First-principles data

MgNaF3 (Pnma, No. 62) (+0.75% (001) biaxial strain) was studied in PET-OMat-S+D3(BJ) (machine-learned potential), where its mean atomic volume equals 11 A^3/atom. Experimentally, unstrained MgNaF3 (Pnma) has a volume of 11.27 Å³/atom (275 K, diffraction). Within PBE, Si2N2O (Cmc21, No. 36) is found to have a mean atomic volume of 12 A^3/atom. In experiments on it, the volume is 11.76 Å³/atom (diffraction). WMoO5 (I4mm, No. 107) was studied in PBEsol, where its mean atomic volume equals 18 A^3/atom. Within PBEsol, matlockite-type SrFBr (P4/nmm) is found to have a mean atomic volume of 21 A^3/atom. Mg2SbCl (R3m, No. 160) was studied in MACE-MPA-0 (machine-learned potential), where its mean atomic volume equals 27 A^3/atom. Within PET-OMat-S (machine-learned potential), TaTiBa2O6 (P4/mmm, No. 123) (uniaxial strain ε = +0.8% along [001]) is found to have a mean atomic volume of 14 A^3/atom. Within MACE-MPA-0 (machine-learned potential), InScS3 (Cm, No. 8) is found to have a mean atomic volume of 22 A^3/atom. Ba4Zn2AsPBi2 (Cm) (-1.5% biaxial strain in the (001) plane) was studied in PET-OMat-S+D3(BJ) (machine-learned potential), where its mean atomic volume equals 33 A^3/atom. Al2Nb3Ti3C4 (P3m1, No. 156) was studied in PBEsol, where its mean atomic volume equals 13 A^3/atom. ordered Ge0.2Si0.8C (I-4m2, No. 119) (+0.8% (001) biaxial strain) was studied in GFN1-xTB (tight binding), where its mean atomic volume equals 12 A^3/atom. Within BLYP, cubic V3Si is found to have a mean atomic volume of 14 A^3/atom. Measurements on V3Si (Pm-3n) find a volume of 13.30 Å³/atom (diffraction). Within WC, alabandite (MnS) (remark: not the ground state) is found to have a mean atomic volume of 15 A^3/atom. In experiments on it, the volume is 17.82 Å³/atom (diffraction).